Calculated properties

We ran HSE06 on Sc2CS (space group R-3m) and found that its calculated bandgap is 0.2 eV. When AgAuTeSe3 (space group P21/m) is calculated with HSE06, the calculated bandgap is 0.2 eV. When K$_2$SiSe$_4$ (space group C2/m, #12) is calculated with HSE06, the calculated bandgap is 2.5 eV. We ran HSE06 on NaCaYCdF$_8$ (space group Pmmm, #47) and found that its calculated bandgap is 7.3 eV. When GaAl$_2$N$_3$ (gallium aluminum nitride) (space group Cmc2$_1$, #36) is calculated with DD-r2SCANH with spin-orbit coupling, the calculated bandgap is 5.7 eV. In the lab, GaAl2N3 (alloy, P63mc) shows a band gap of 4.87 eV (film, optical transmittance and reflectance). When K$_2$HgSnSe$_4$ (potassium mercury tin selenide) (space group I$\bar{4}$2m, #121) (start: r²SCAN) is calculated with GW (G0W0 from r2SCAN), the calculated bandgap is 2.9 eV. Experiment gives K2HgSnSe4 (tetragonal) a band gap of 2.01 eV. We ran HSE06 on TbNb$_2$N$_4$ (terbium niobium nitride) (space group Cmcm, #63) (remark: 4f levels left out) and found that its calculated bandgap is 0.0 eV. When diaspore (AlO(OH)) (space group Pnma) is calculated with DD-r2SCANH, the calculated bandgap is 9.9 eV. We ran r²SCAN on ThCr$_2$Si$_2$ (thorium chromium silicide) (space group I4/mmm, #139) (treated as non-magnetic) and found that its calculated bandgap is 0.0 eV. When cubic titanium(IV) sulfide (space group Fd$\bar{3}$m, #227) (start: HSE06) is calculated with GW (G0W0 from HSE06), the calculated bandgap is 0.4 eV. In the lab, TiS2 (1T, P-3m1) shows a band gap of 0.17 eV. We ran r2SCANh on Cu24P8TeSe16S15 (space group P1) and found that its calculated bandgap is 1.5 eV. We ran HSE06 on Cd31Be8NbTe40 (space group P1) and found that its calculated bandgap is 0.9 eV. When ZnBe$_2$S$_3$ (zinc beryllium sulfide) (space group Fdd2, #43) is calculated with G0W0 with spin-orbit coupling, the calculated bandgap is 4.7 eV. We ran r2SCAN0 on Bi11SbF36 (space group C2) (no spin) and found that its calculated bandgap is 7.2 eV. When HgGa$_4$P$_4$Se (space group R3m, #160) is calculated with G0W0 with spin-orbit coupling, the calculated bandgap is 1.6 eV. We ran HSE06 on stannite copper cadmium germanium selenide (space group I$\bar{4}$2m, #121) and found that its calculated bandgap is 0.9 eV. In experiments on it, the band gap is 1.2 eV (α, stannite type). We ran HSE06 on BaY$_2$PdO$_5$ (barium yttrium palladium oxide) (space group P4/mbm, #127) and found that its calculated bandgap is 3.9 eV. We ran DD-r2SCANH with spin-orbit coupling on NaSbSe$_2$ (space group R$\bar{3}$m, #166) and found that its calculated bandgap is 1.2 eV. Experimentally, NaSbSe2 (Fm-3m) has a band gap of 1.3 eV (298 K, approximate). We ran HSE06 on Sc2O2(TeO3) (space group P21/c) and found that its calculated bandgap is 5.0 eV. When SrBi$_2$O$_4$ (strontium bismuth oxide) (space group C2/m, #12) is calculated with DD-r2SCANH with spin-orbit coupling, the calculated bandgap is 4.3 eV. We ran r2SCAN+rVV10 on potassium aluminate (KAlO$_2$) (space group I$\bar{4}$2d, #122) and found that its calculated bandgap is 4.9 eV. We ran HSE06 on CdZn2Te3 (space group Cc) and found that its calculated bandgap is 2.0 eV. We ran r²SCAN on CuPt-ordered GaAs$_{0.5}$P$_{0.5}$ (space group R3m, #160) and found that its calculated bandgap is 1.4 eV. When GaAs0.5P0.5 (alloy, F-43m) is measured, the band gap is 2.0 eV (300 K). We ran r2SCAN+rVV10 on Ag$_8$Hg$_4$Sn$_3$MoSe$_{16}$ (space group Cm, #8) and found that its calculated bandgap is 0.0 eV. When VAl31Bi16Sb16 (space group C2) is calculated with HSE06, the calculated bandgap is 1.2 eV. We ran HSE06 on PbZrO$_4$ (lead zirconium oxide) (space group I4$_1$/a, #88) and found that its calculated bandgap is 3.0 eV. We ran DD-r2SCANH with spin-orbit coupling on AgHgS (silver mercury sulfide) (space group P2$_1$/c, #14) and found that its calculated bandgap is 1.7 eV. When Ni$_4$In intermetallic (space group I4/m, #87) is calculated with r²SCAN, the calculated bandgap is 0.0 eV. We ran r2SCAN+rVV10 on indium monosulfide (InS) (space group P6$_3$/mmc, #194) and found that its calculated bandgap is 1.2 eV. Experiment gives InS (orthorhombic, Pnnm) a band gap of 1.9 eV. We ran r²SCAN on LiSr3Pd (space group P-1) and found that its calculated bandgap is 0.0 eV. We ran r²SCAN on BiScO4 (space group P-421m) and found that its calculated bandgap is 0.9 eV. When Ag$_2$CdGeS$_4$ (space group Pmn2$_1$, #31) is calculated with HSE06, the calculated bandgap is 1.8 eV. In experiments on Ag2CdGeS4 (orthorhombic, Pna2_1, Pna21), the band gap is 2.32 eV.